At the TPSS level, antifluorite K2O in Fm-3m, No. 225 (+1.6% strain along [111], no Poisson relaxation) shows a computed band gap of 2.19 eV.
According to PBEsol, a freestanding sheet of NiO has a computed band gap of 0.00 eV.
At the HSE06@PBE level, Rb2CaZnF6 in P4/mmm, No. 123 shows a computed band gap of 7.23 eV.
At the PBEsol level, FeNiB2 in I-4m2, No. 119 shows a computed band gap of 0.00 eV.
According to HSE06@PBE, Al3GaN4 in Pm-3m has a computed band gap of 3.17 eV. In experiments on Al3GaN4 (alloy, P63mc), the band gap is 5.2 eV (film, doped, 295 K, photoluminescence).
According to PBE0@PBE, Sb2Se3 in Pnma (-2% biaxial strain in the (100) plane) (remark: doubtful: the k-points may have missed a band edge, or a crossing of bands) has a computed band gap of 1.62 eV. When unstrained Sb2Se3 (Pnma) is measured, the band gap is 1.15 eV.
According to rSCAN, a freestanding sheet of BiSbSeTe2 has a computed band gap of 0.98 eV.
According to HSE06@PBE, SnGeSi2O8 in P1, No. 1 (-1.2% (001) biaxial strain) has a computed band gap of 5.02 eV.
At the r2SCAN level, a freestanding sheet of HfMoSe2Te2 shows a computed band gap of 0.00 eV.
At the PBEsol level, Ca2La in Fd-3m, No. 227 shows a computed band gap of 0.00 eV.
At the HSE06@PBE level, Sn3GeO4 in P21, No. 4 (-1% (010) biaxial strain) shows a computed band gap of 2.18 eV.
At the WC level, CdZn5O6 in P3m1, No. 156 (8 GPa) shows a computed band gap of 0.23 eV.
At the GLLB-SC level, cubic double perovskite Sr2CaWO6 (8 GPa) shows a computed band gap of 5.31 eV. Experimentally, Sr2CaWO6 (P21/c) at ambient pressure has a band gap of 3.6 eV (powder, diffuse reflectance).
According to PBEsol, RuGe2 in Fm-3m, No. 225 (at the lattice parameters of RuCu2) has a computed band gap of 0.00 eV.
According to r2SCAN+D3(BJ), Ge4S7Se in P3m1, No. 156 (+3% (0001) biaxial strain) has a computed band gap of 0.35 eV.
At the r2SCAN level, Hf2Ti3NbN6 in Cm shows a computed band gap of 0.00 eV.